DFT results

| compound | symmetry | theory | result | expt. |
|---|---|---|---|---|
| Cs2RhF7 | Fmmm | DFT-r2SCAN | volume 19 Å3/atom | - |
| CrRuO4 | P2/c | r2SCAN+U | max. atomic moment 2.25 Bohr magnetons; saturation magnetic polarisation Js 0.00 T; energetic preference for ferromagnetism over the lowest-lying alternative ordering -221 meV per magnetic atom | - |
| WBe2C2 | P6_3/mmc | DFT-r2SCAN | volume 8 Å3/atom | - |
| N4H9I3 | R3m | r2SCAN+D4 | magnetic moment per atom 0.0 Bohr magnetons per atom | - |
| Ca3WO6 | P2_1/c | DFT-PBE | formation energy -2.8 eV/atom | formation enthalpy = -2933 kJ/mol (298 K) |
| GaPO4 | I-4 | an optimally tuned hybrid with spin-orbit coupling | calculated electronic band gap 9.3 eV | GaPO4 (P3121): band gap = 7.1 eV |
| Mg2Ni6BH | Fm-3m | DFT-PBEsol | formation energy -0.3 eV/atom | - |
| Ca5Si2N6 | C2/m | DFT-r2SCAN | density ρ 3.06 g/cm^3; decomposition energy ΔEd (compound minus competing phases) 18 meV atom⁻¹; cohesive energy per atom 5.06 eV/atom | - |